Computed values

Within r2SCAN, CeVO4 (space group I4_1/amd) is found to have a calculated band gap of 0.00 eV. Measurements on CeVO4 (I41/amd) find a band gap of 1.8 eV (powder, diffuse reflectance).
Within PBE, niccolite (NiAs) (-3% (0001) biaxial strain, out-of-plane dimension fixed) is found to have a density of states within about 0.2 eV of the Fermi level of 0.509 states/eV per atom, an energy relative to the unstrained cell of 26.57 meV/atom and a mean in-plane stress, positive in tension of -10.76 GPa.
Within PBE, NbN (space group I4_1md) is found to have a shear modulus (Hill average) of 234.9 GPa, a Young's modulus (Hill average) of 564.8 GPa, an elastic constant C11 of 693.9 GPa, an elastic constant C12 of 143.8 GPa and an elastic constant C13 of 140.1 GPa. Measurements on NbN (hexagonal epsilon, P63/mmc) find a shear modulus of 201 GPa (ceramic, 300 K, ultrasonic measurements). Measurements on NbN (ε, hexagonal, P63/mmc) find a Young's modulus of 480 GPa.
Within rigid-ion Morse (force field), Ca2SrTi3O9 (space group Amm2) (remark: doubtful) is found to have a lowest optical phonon at the zone centre (negative if imaginary) of 82.68 cm⁻¹.